Computed values

| Formula | Space group | System | Theory | Volume [Å³/atom] | experimental value |
|---|---|---|---|---|---|
| orthorhombic K$_2$CoAs$_2$ | Amm2, #38 | - | r²SCAN | 26.6 | - |
| orthorhombic ordered Na$_{0.8}$Li$_{0.2}$I | Immm, #71 | - | r²SCAN+rVV10 | 31.5 | - |
| trigonal U$_9$B$_2$N$_9$ | P3m1, #156 | - | r²SCAN | 14.2 | - |
| tetragonal Th$_2$BC$_2$ | I4/mmm, #139 | non-spin-polarized | r²SCAN | 16.0 | - |
| CsCaCl3 | P63/mmc | - | r²SCAN+rVV10 | 31.6 | - |
| orthorhombic Na$_2$MnCl$_4$ | Pbam, #55 | - | GGA-PBE | 23.3 | volume = 22.66 Å³/atom (diffraction) |
| GaS | C2/m | - | r²SCAN+D4 | 21.8 | GaS (P63/mmc): volume = 21.57 Å³/atom (diffraction) |
| IrTe | P63/mmc | - | GGA-PBE | 20.7 | volume = 18.09 Å³/atom (diffraction) |
| tetragonal BaIr$_2$Ge$_2$ | I4/mmm, #139 | - | r²SCAN | 21.4 | - |
| cubic K$_2$NaIrO$_6$ | Fm$\bar{3}$m, #225 | - | r²SCAN | 14.2 | - |
| Rb₂NbVH₆ | P3̄m1 | - | r²SCAN+rVV10 | 16.7 | - |
| tetragonal HoCoIn$_5$ | P4/mmm, #123 | - | GGA-PBE | 22.5 | volume = 21.89 Å³/atom (diffraction) |
| tetragonal UCoGa$_5$ | P4/mmm, #123 | - | GGA-PBE | 17.2 | volume = 17.21 Å³/atom (diffraction) |
| YRhSn | Pnma | - | r²SCAN | 21.2 | - |
| B4 MgSe | - | - | HSEsol | 25.9 | - |
| monoclinic Y$_5$Mn$_2$O$_{12}$ | C2/m, #12 | - | GGA-PBE | 12.8 | - |